DFT results

Within PBEsol, Cd4HgZnS6 (space group P3m1) is found to have a c13 of 46.20 GPa, a c33 of 106.0 GPa, a c44 of 15.82 GPa, a ν_VRH of 0.367, a longitudinal sound velocity vl (polycrystalline) of 4.064 km/s and a transverse sound velocity vt of the polycrystalline aggregate of 1.863 km/s.
Within PET-OMat-S (machine-learned potential), Sb4SeTe5 (space group C2/m) is found to have a Voigt–Reuss–Hill shear modulus of 12.69 GPa, an aggregate Young's modulus Y (VRH) of 31.60 GPa, a ν_VRH of 0.245, a longitudinal sound velocity vl (polycrystalline) of 2.542 km/s, a transverse sound velocity vt of the polycrystalline aggregate of 1.477 km/s and a Debye temperature derived from elastic moduli of 150.1 K.
Within PBEsol, CsLiI2 (space group P4/nmm) (-3% uniaxial strain along [001]) is found to have a computed band gap of 3.63 eV.
CrMoNi8 (space group P4/m) was studied in r2SCAN, where its density ρ equals 9.396 g/cc, its average nearest-neighbor distance equals 2.462 angstrom, its unit-cell parameter a equals 5.596 angstrom, its lattice constant c equals 3.485 angstrom, its mean nearest-neighbour (NN) distance of chromium for a coordination number of 12 equals 2.464 angstrom and its mean nearest-neighbour (NN) distance of molybdenum for a coordination number of 12 equals 2.513 angstrom.
BaSr5Si2O10 (space group Fmm2) (biaxially strained by -3.6% in the (001) plane, cell otherwise fixed) was studied in HISS+SOC, where its computed direct band gap equals 6.199 eV.
L12 Pt3Mg was studied in PBEsol (remark: doubtful), where its DOS within ~0.2 eV of EF equals 0.917 states/eV per atom and its mean Fermi velocity ⟨vF⟩ equals 4.103 10⁵ m/s.
In5C3N (space group P63mc) was studied in PBEsol, where its c44 equals 50.54 GPa, its ν_VRH equals 0.295, its longitudinal sound velocity vl (polycrystalline) equals 5.094 km/s, its transverse sound velocity vt of the polycrystalline aggregate equals 2.745 km/s and its Debye temperature derived from elastic moduli equals 358.4 K.
Within PBEsol, YZrZnCd (space group I4/mmm) is found to have a bulk elastic modulus of 84 GPa.
CaF2-type NiSi2 (biaxially strained by +2% in the (001) plane, cell otherwise fixed) was studied in PBEsol, where its (ρλ)_ab equals 12.37 10⁻¹⁶ Ω m², its c-axis resistivity–mean free path product equals 13.08 10⁻¹⁶ Ω m², its strain energy equals 10.57 meV atom⁻¹ and its mean biaxial stress (tension positive) equals 6.143 GPa.
Al3NPAs (space group P3m1) was studied in PBEsol, where its volume equals 17.5 Å3/atom.
Cs2SrCaH6 (space group Fm-3m) was studied in r2SCAN, where its volume equals 21.2 Å3/atom.
Within TASK, Sr2GaTaO6 (space group C2/m) is found to have a computed band gap of 5.22 eV.
In3Al2N3P2 (space group Cm) was studied in r2SCAN, where its mean shortest distance from N to any other atom equals 1.942 angstrom.
As measured, As2SO6 (P21212) has a volume of 14.31 Å³/atom (diffraction). As2SO6 (space group C2/c) was studied in LDA, where its volume equals 12.0 Å3/atom.
Within PET-MAD-S 1.6+D3(BJ) (machine-learned potential), ZnCdSn2P2As2 (space group C2) is found to have a Voigt–Reuss–Hill shear modulus of 30.10 GPa, an aggregate Young's modulus Y (VRH) of 77.77 GPa, a highest Γ-point phonon frequency of the simulation cell of 328.2 cm-1, a formation energy referenced to the I212121 phases of CdSnPAs and ZnSnPAs of 6.249 meV atom⁻¹, a ν_VRH of 0.292 and a longitudinal sound velocity vl (polycrystalline) of 4.434 km/s.
Within rMS-RPBEl, ScPdCuGe2 (space group I-4m2) (-1.2% biaxial strain parallel to (001)) is found to have a volume of 16.3 Å3/atom.